L10 NiPt [P4/mmm, no. 123]; TM; density of states within about 0.2 eV of the Fermi level: 1.128 states/eV per atom; mean Fermi velocity: 3.775 10⁵ m/s; spin polarisation near the Fermi level: -49.18 %; largest spin moment on one atom: 0.751 μB; vs observed: Ni0.5Pt0.5 (alloy, Fm-3m): ordered moment 0.28 μB (for Ni, magnetic diffuse neutron scattering)
La2AuGe [Fm-3m, no. 225], constrained to the La2ZnGe lattice; HSE; density of states within about 0.2 eV of the Fermi level: 0.978 states/eV per atom; mean Fermi velocity: 2.698 10⁵ m/s
Ag2ZnPbTe4 [I-42m, no. 121], at 3 gigapascals; r²SCAN; density of states within about 0.2 eV of the Fermi level: 0.250 states/eV per atom
TiNbRu3Ga [Amm2, no. 38], uniaxial ε_[001] = +3%, ε⊥ = 0; vdW-DF2; density of states within about 0.2 eV of the Fermi level: 0.247 states/eV per atom; energy relative to the unstrained cell: 10.69 meV/atom; uniaxial stress, positive in tension: 7.631 GPa